First-principles data

compound	space group	system	method	remark	theoretical energy band gap [eV]	observed
KAgO₂	P2₁/c, no. 14	-	GW (G0W0 from PBEsol)	-	1.71	-
ordered Na₀.₅Li₀.₅Ta₀.₅Nb₀.₅O₃	R3, no. 146	-	PBE0	-	5.51	-
ordered Ge₀.₅Si₀.₅O₂(110) surface	C222₁, no. 20	10.2-Å-thick slab	DFT-HSE06	doubtful: a label or description may not fit the structure that was computed	5.65	-
InP(110) surface	-	6.3-Å-thick slab	PBE+D3(BJ)	-	0.73	bulk InP (F-43m): band gap 1.34 eV (298 K)
CuPt-ordered Ga₀.₅Al₀.₅As(112̄0) surface	R3m, no. 160	6.0-Å-thick slab	HSE06@PBE	-	0.81	-
BN	Fmm2, no. 42	sheet, 3L	HSE06@PBE	-	5.10	BN (hexagonal, P63/mmc): band gap 5.9 eV (monolayer, 298 K, approximate value)
antifluorite Ca₂Si	-	-	DFT-PBEsol	-	0.51	Ca2Si (Pnma): band gap 0.9 eV (298 K, from conductivity slope or optical absorption edge, not stated which)
Ce₂RuFeSi₂	P4̄m2, no. 115	-	DFT-r2SCAN	doubtful	0.00	-
TiPdGe(101̄0) surface	P6̄2m, no. 189	15.4-Å-thick slab	DFT-PBE	-	0.00	-
Pt₅NiSi₃(010) surface	Amm2, no. 38	22.5-Å-thick slab	DFT-r2SCAN	-	0.00	-
ceria (CeO2)	Fm-3m	(111) surface, 12.5 Å film	DFT-HSE06	-	3.53	bulk CeO2 (Fm-3m): band gap 3.2 eV (approximate value)
Na2InAgH4O4	I-42m	-	DFT (LDA)	doubtful: it relaxed to a cell whose proportions differ from the given one's by over 8%	0.00	-
LaSO(110) surface	Cmce, no. 64	8.0-Å-thick slab	DFT-r2SCAN	-	2.33	bulk LaSO (Cmce): band gap 2.56 eV (powder, diffuse reflectance)
Ga2AsSb	P3m1	(11-20) surface, 8.4 Å film	HSEsol	-	1.63	bulk GaAs0.5Sb0.5 (alloy, F-43m): band gap 0.81 eV
Pb₂SnS₃	P2₁/m, no. 11	-	TPSS	-	0.27	-
P₂Te₃(010) surface	Pnma, no. 62	5.8-Å-thick slab	DFT-HSE06	-	0.61	-
Cd2SeTe	Pmn21	(100) surface, 6.7 Å film	PBE0@PBE	-	3.14	-
NbPO5	P4/nmm	-	HSE06@PBE	-	5.36	-
CaAg(010) surface	Cmcm, no. 63	5.7-Å-thick slab	DFT-r2SCAN	-	0.00	-
ZnSnSb₂	-	(110) film, ≈9 Å thick, Sb → As substitution at the outermost Sb sites	PBE+D3	-	0.31	-
Al5InTeSe3S2	-	sheet	HSE06@PBE	-	2.37	-
ordered SrHf₀.₅Zr₀.₂₅Ti₀.₂₅O₃	P4/m, no. 83	-	DFT-HSE06	-	4.36	-
SnSi₂O₆	C2, no. 5	-	WC	-	3.26	-
Al₂GaP₂As(112̄0) surface	P3m1, no. 156	5.9-Å-thick slab	HSE06@PBE	-	1.13	-